Measurements on HgS (F-43m) at ambient pressure find a volume of 25.05 Å³/atom (diffraction). At the DFT (PBEsol) level, mercury sulfide (P63mc, no. 186) (pressurized to 12 GPa) shows a volume of 22 Å³ per atom.
According to DFT (PBE), Co1 Pd1 Se2 (R-3m, no. 166) has a volume of 19 Å³ per atom.
At the r²SCAN+D3(BJ)-ATM level, Zr4GeO10 (Immm) shows a volume of 11 Å³ per atom.
As measured, Ni2In (P63/mmc) at ambient pressure has a volume of 13.56 Å³/atom (diffraction). According to DFT (PBE), hexagonal Ni2In (P63/mmc) (at 10 GPa) has a volume of 13 Å³ per atom.
According to Tersoff (force field), Ge2Si (P3m1) (-2% uniaxial strain along [11-20]) has a volume of 21 Å³ per atom.
At the SevenNet-l3i5 (machine-learned potential) level, As1 C1 Cr1 Ti1 (R3m, no. 160) shows a volume of 12 Å³ per atom.
According to DFT (PBEsol), Co2NiCu2 (Imm2) (-0.5% biaxial strain in the (010) plane) has a volume of 11 Å³ per atom.
At the DFT (PBE) level, Al3 As2 In1 P2 (Pm, no. 6) (+1.6% isotropic strain within the (001) plane) shows a volume of 24 Å³ per atom.
According to rev-vdW-DF2, Al1 Cs2 Ga1 S4 (C2, no. 5) (+1.2% isotropic strain within the (001) plane) has a volume of 31 Å³ per atom.
According to Tersoff (force field), Ge3 Si11 (R3m, no. 160) (uniaxially strained by +1% along [0001]) has a volume of 21 Å³ per atom.
According to PET-OMat-S (machine-learned potential), Co1 Pd1 (R-3m, no. 166) has a volume of 13 Å³ per atom.
At the MACE-MPA-0 (machine-learned potential) level, chalcopyrite BeSnP2 shows a volume of 20 Å³ per atom.
According to MACE-MPA-0 (machine-learned potential), Hf2 O6 Zr1 (Immm, no. 71) has a volume of 11 Å³ per atom.
According to revPBE, As1 Ga5 In1 P5 (P3m1, no. 156) (uniaxially strained by +1% along [0001]) has a volume of 23 Å³ per atom.
According to PET-OMat-S (machine-learned potential), In2 Na1 Sr1 (Fm-3m, no. 225) (uniaxially strained by -0.8% along [110]) has a volume of 30 Å³ per atom.
According to DFT (PBE), PbHfO2S (P4/mmm) (at 3 GPa) has a volume of 17 Å³ per atom.
At the PET-OMAD-S (machine-learned potential) level, NbTaTi2Si4 (Pmmm) shows a volume of 15 Å³ per atom.
Experiment gives ZnF2 (P42/mnm) a volume of 11.56 Å³/atom (diffraction). At the CHGNet 0.3.0 (machine-learned potential) level, α-PbO2-type zinc fluoride shows a volume of 12 Å³ per atom.
At the r2SCAN meta-GGA level, Si2 Ta1 V1 (Pmmm, no. 47) (pressurized to 20 GPa) shows a volume of 13 Å³ per atom.
When CaLi2 (Fd-3m) is measured, the volume is 28.94 Å³/atom (diffraction). At the DFT (PBEsol) level, CaLi2 (Imma) shows a volume of 27 Å³ per atom.
According to DFT (PBE), CaGaAl2As (P3m1) has a volume of 22 Å³ per atom.
When YbSe (Fm-3m) is measured, the volume is 22.67 Å³/atom (diffraction). According to PBE+D3(BJ)-ATM, NaCl-type ytterbium monoselenide has a volume of 24 Å³ per atom.
At the DFT (PBE) level, zirconium titanate (P21/m, no. 11) shows a volume of 11 Å³ per atom.
According to r2SCAN meta-GGA, AlGaN2 (P4/mmm) has a volume of 9 Å³ per atom.
According to SevenNet-0 (machine-learned potential), Ta4NiAl11 (C222) (+1% biaxial strain in the (001) plane) has a volume of 16 Å³ per atom.
At the MACE-MPA-0 (machine-learned potential) level, Bi1 La1 Mg1 Sb1 (P4/nmm, no. 129) shows a volume of 29 Å³ per atom.
According to rev-vdW-DF2, Mo3 Re1 S5 Se3 (P3m1, no. 156) (uniaxially strained by +1.2% along [11-20]) has a volume of 19 Å³ per atom.
At the Stillinger-Weber (force field) level, Cd1 Hg1 S1 Se1 (R3m, no. 160) (uniaxially strained by +2.4% along [0001]) shows a volume of 27 Å³ per atom.
According to MACE-MPA-0 (machine-learned potential), Al3 As3 Mn6 Ta1 (P-6m2, no. 187) (-3.6% isotropic strain within the (0001) plane) has a volume of 13 Å³ per atom.
According to MACE-MPA-0 (machine-learned potential), Ba2SrZr3O9 (Cmmm) has a volume of 15 Å³ per atom.
According to PET-OMat-S (machine-learned potential), zinc silicon phosphide (R3m, no. 160) has a volume of 20 Å³ per atom.
According to PBE+D3(BJ), Re1 S3 Se1 Sn1 (P3m1, no. 156) (-1.5% isotropic strain within the (0001) plane) has a volume of 20 Å³ per atom.